Simulation summary

- gamma-Ge3N4 (space group Fd-3m), at 6 GPa: PBEsol (remark: doubtful) hole mass (harmonic mean over directions) 0.748 m_e
- Ti2MnRu (space group P4/mmm): PBE volume 14 Å³/atom
- WHfO4 (space group #123), -1.5% uniaxial strain along [001]: PBEsol mean transverse strain 0.273 %
- SiO2 (space group #1): PBEsol longest distance from Si to its first shell of neighbours 1.645 Å
- MgZn2O3 (space group P3m1), +1.2% biaxial strain in the (0001) plane: PBEsol calculated band gap 1.2 eV; vs observed: MgZn2O3 (alloy, P63mc): band gap 3.99 eV (film, optical transmission)
- InLiBr4 (space group #156): optB88-vdW (remark: doubtful: the gap is so narrow that the bands may be crossed or inverted) calculated band gap 0.1 eV
- InGaO2 (space group P63/mmc): PBE volume 13 Å³/atom
- WNbAl10 (space group P312), -1% uniaxial strain along [0001]: PBEsol energy relative to the unstrained cell 1.213 meV/atom, uniaxial stress, positive in tension -2.357 GPa